Simulation summary

When Ta2MoC3 (C2/m, No. 12) (-1.5% uniaxial strain parallel to [001]) is calculated with PET-OMat-S (machine-learned potential), the atomic volume is 11 Å^3/atom.

We ran MACE-MPA-0 (machine-learned potential) on IrCoSi4 (R-3m, No. 166) and found that its atomic volume is 14 Å^3/atom.

We ran DFT-PBE on Al5PAs2Sb2 (Cm) and found that its atomic volume is 25 Å^3/atom.

When cassiterite (tin dioxide) (-0.75% uniaxial strain parallel to [001]) is calculated with CHGNet 0.3.0+D3(BJ) (machine-learned potential), the atomic volume is 12 Å^3/atom. As measured, unstrained SnO2 (P42/mnm) has a volume of 11.92 Å³/atom (diffraction).

We ran MACE-MPA-0 (machine-learned potential) on Pb3C2Ge (C222_1, No. 20) and found that its atomic volume is 23 Å^3/atom.

We ran DFT-PBE on PrMn2CoAl2 (Pmma, No. 51) and found that its atomic volume is 18 Å^3/atom.

When Pd2Na (P6_3/mmc, No. 194) (+2.4% (0001) biaxial strain) is calculated with PET-MAD-S 1.6 (machine-learned potential), the atomic volume is 18 Å^3/atom.

We ran DFT-PBEsol on Cu2Mn2AsBi (P4mm) and found that its atomic volume is 16 Å^3/atom.

We ran DFT-r2SCAN on Nb4TiCN4 (R3m, No. 160) (P = 5 GPa) and found that its atomic volume is 10 Å^3/atom.

We ran PW91 on MgZn3Cd2O6 (Cm, No. 8) (+1% (100) biaxial strain) and found that its atomic volume is 14 Å^3/atom.

When CuAsF4 (R-3m) is calculated with TPSS, the atomic volume is 12 Å^3/atom.

We ran DFT-PBEsol on ScTaO4 (scandium tantalate) (Pnc2, No. 30) and found that its atomic volume is 12 Å^3/atom.